Calculated properties

crystal, symmetry, case, functional, remark, cell volume per atom [Å³/atom], experiment
C12H4Br4O2, P21/c, at 4 GPa, rVV10, -, 12.3, "C12H4Br4O2 (P21/c) at ambient pressure: volume 14.55 Å³/atom (100 K, diffraction)"
MoCo5Al2, R-3m, -, DFT-PBEsol, doubtful, 11.7, -
C₂H₅N₁₁O₂, "P1̄, no. 2", at 3 GPa, r²SCAN+D3(BJ)-ATM, -, 9.0, "C2H5N11O2 (P-1) at ambient pressure: volume 10.44 Å³/atom (153 K, diffraction)"
vysotskite (PdS), P42/m, -, DFT-r2SCAN, -, 17.4, volume 17.07 Å³/atom (diffraction)
CaAlCl₆, "Fm3̄m, no. 225", -, DFT-r2SCAN, -, 31.4, -
Cd₂Hg₂SSe₂Te, "Amm2, no. 38", -, DFT-PBEsol, -, 29.0, -
Cu₂ScAlSe₄, "I4̄2m, no. 121", -, SevenNet-0 (machine-learned potential), -, 23.7, -
InBiSb2S3Te3, Cm, Cm order with 100% unlike pairs, rev-vdW-DF2, -, 29.0, -